ScNiSn (P-62m): calculated and measured properties

Lattice constant c
- experiment: 3.533 Å
- calculated, DFT (r2SCAN): 3.58 Å

Lattice constant a
- experiment: 7.202 Å
- calculated, DFT (r2SCAN): 7.141 Å